Simulation summary

| crystal | space group | system | theory | remark | result | experimental value |
|---|---|---|---|---|---|---|
| Ga4Al3As7 | P1 | - | DD-r2SCANH | - | calculated largest spacing between adjacent energy levels near the Fermi level 2.205 eV; calculated gap between the highest occupied and lowest unoccupied levels 2.205 eV | - |
| triclinic In3P2As | P1, No. 1 | substitutional S impurity at the P site (site 1 of 3), 1 in every 12 substituted | HSE06 | - | calculated largest spacing between adjacent energy levels near the Fermi level 0.842 eV; calculated gap between the highest occupied and lowest unoccupied levels 0.000 eV | - |
| Rb2AcLaS4 | P2/m | Cl substituting for S (next to 2 Ac, 1 La and 3 Rb), 1 in 16 | PBEsol | - | calculated largest spacing between adjacent energy levels near the Fermi level 2.554 eV; calculated gap between the highest occupied and lowest unoccupied levels 0.000 eV | - |
| triclinic Cd3Zn4Te7 | P1, No. 1 | - | mBEEF | - | calculated largest spacing between adjacent energy levels near the Fermi level 1.376 eV; calculated gap between the highest occupied and lowest unoccupied levels 1.376 eV | - |
| triclinic AlGe19Si4 | P1, No. 1 | - | r2SCAN | - | calculated largest spacing between adjacent energy levels near the Fermi level 0.326 eV; calculated gap between the highest occupied and lowest unoccupied levels 0.000 eV | - |
| ordered InSe0.75S0.25 | - | atomically thin sheet | HSE06 | - | calculated largest spacing between adjacent energy levels near the Fermi level 2.333 eV; calculated gap between the highest occupied and lowest unoccupied levels 2.333 eV | - |
| monoclinic AgInSeO5 | C2/c, No. 15 | neutral Se-site vacancy, 32-atom simulation cell | r2SCAN | - | calculated largest spacing between adjacent energy levels near the Fermi level 0.593 eV; calculated gap between the highest occupied and lowest unoccupied levels 0.354 eV | - |
| orthorhombic RbSb | P2_12_12_1, No. 19 | substitutional Bi impurity at the Sb site (7-fold site), 1 in every 16 substituted | HSE06 | - | calculated largest spacing between adjacent energy levels near the Fermi level 1.071 eV; calculated gap between the highest occupied and lowest unoccupied levels 1.071 eV | undoped RbSb (P212121): band gap 0.88 eV |
| RbCrC2O6 | R-3 | neutral C interstitial, 40-atom cell | GW (G₀W₀@r2SCAN) | - | calculated largest spacing between adjacent energy levels near the Fermi level 4.626 eV; calculated gap between the highest occupied and lowest unoccupied levels 4.626 eV | - |
| trigonal thallium aluminum molybdate | P-3m1, No. 164 | neutral Ar interstitial, 36-atom simulation cell | AM05 | - | calculated largest spacing between adjacent energy levels near the Fermi level 3.950 eV; calculated gap between the highest occupied and lowest unoccupied levels 3.950 eV | - |
| monoclinic Sr4P2ClBr | P2/m, No. 10 | neutral P-site vacancy (site 1 of 2), 32-atom simulation cell | r2SCAN+D3(BJ) | - | calculated largest spacing between adjacent energy levels near the Fermi level 0.699 eV; calculated gap between the highest occupied and lowest unoccupied levels 0.000 eV | - |
| monoclinic Hf3Ge3N8 | C2, No. 5 | - | HSE06 | - | calculated largest spacing between adjacent energy levels near the Fermi level 2.982 eV; calculated gap between the highest occupied and lowest unoccupied levels 2.982 eV | - |
| orthorhombic Cd3Se2Te | Fdd2, No. 43 | neutral Cd-site vacancy (site 2 of 3), 24-atom simulation cell | HSE06 | - | calculated largest spacing between adjacent energy levels near the Fermi level 1.451 eV; calculated gap between the highest occupied and lowest unoccupied levels 1.451 eV | - |
| LiNbO3-type zinc metagermanate | R3c, No. 161 | - | B3LYP | - | calculated largest spacing between adjacent energy levels near the Fermi level 3.590 eV; calculated gap between the highest occupied and lowest unoccupied levels 3.590 eV | - |
| monoclinic ordered SiS0.5Se1.5 | Cm, No. 8 | substitutional Sb impurity at the Se site (site 3 of 3), 1 in every 18 substituted | HSE06+D3 | - | calculated largest spacing between adjacent energy levels near the Fermi level 1.604 eV; calculated gap between the highest occupied and lowest unoccupied levels 1.604 eV; cell spin magnetic moment 1 μB; largest local spin magnetic moment μ_spin 0.524 μB | - |
| tetragonal Sr2ScO3F | P4/nmm, No. 129 | neutral Sr-site vacancy (5-fold site), 28-atom simulation cell | DD-RSH-CAM | doubtful: the run may have ended in a false, metastable or unconverged electronic or spin state | calculated largest spacing between adjacent energy levels near the Fermi level 3.672 eV; calculated gap between the highest occupied and lowest unoccupied levels 0.000 eV; largest local spin magnetic moment μ_spin 0.468 μB | undoped Sr2ScO3F (K2MgF4-type layered perovskite, I4/mmm): band gap 5.38 eV (powder, diffuse reflectance spectroscopy) |
| cubic cesium manganese trichloride | Pm-3m, No. 221 | substitutional Sr impurity at the Mn site, 1 in every 8 substituted | DD-PBE0 | - | calculated largest spacing between adjacent energy levels near the Fermi level 5.868 eV; calculated gap between the highest occupied and lowest unoccupied levels 5.868 eV; cell spin magnetic moment 5 μB; largest local spin magnetic moment μ_spin 4.548 μB | - |
| CsTlI4 | P21/c | - | HSE06 | doubtful | calculated largest spacing between adjacent energy levels near the Fermi level 2.333 eV | - |
| wolframite-type gallium tantalate | - | substitutional Na impurity at the Ta site, 1 in every 8 substituted | AM05 | - | calculated largest spacing between adjacent energy levels near the Fermi level 3.166 eV; calculated gap between the highest occupied and lowest unoccupied levels 0.000 eV | undoped GaTaO4 (P2/c): band gap 4.61 eV (powder, diffuse reflectance) |
| monoclinic Tl2Hg3Se4 | C2/c, No. 15 | neutral Tl-site vacancy, 36-atom simulation cell | PBEsol | - | calculated largest spacing between adjacent energy levels near the Fermi level 0.834 eV; calculated gap between the highest occupied and lowest unoccupied levels 0.000 eV | undoped Tl2Hg3Se4 (C2/c): optical gap 1.57 eV (at an unstated temperature) |
| orthorhombic Cs2TiP2 | Ibam, No. 72 | neutral H interstitial, 30-atom simulation cell | HSE06 | - | calculated largest spacing between adjacent energy levels near the Fermi level 1.045 eV; calculated gap between the highest occupied and lowest unoccupied levels 1.045 eV; cell spin magnetic moment 1 μB; largest local spin magnetic moment μ_spin 0.523 μB | - |
| monoclinic Sc3GaAl4N8 | Cm, No. 8 | substitutional Sr impurity at the Sc site (site 1 of 3), 1 in every 6 substituted | SCAN+rVV10 | doubtful | calculated largest spacing between adjacent energy levels near the Fermi level 1.387 eV | - |
| orthorhombic Cd4Hg2S3Se3 | Pmm2, No. 25 | substitutional P impurity at the Se site (site 1 of 3), 1 in every 6 substituted | HSE06 | - | calculated largest spacing between adjacent energy levels near the Fermi level 0.860 eV; calculated gap between the highest occupied and lowest unoccupied levels 0.000 eV | - |
| Cs2RbInI4 | P2/m | - | HSE06 | - | calculated largest spacing between adjacent energy levels near the Fermi level 3.654 eV; calculated gap between the highest occupied and lowest unoccupied levels 3.654 eV | - |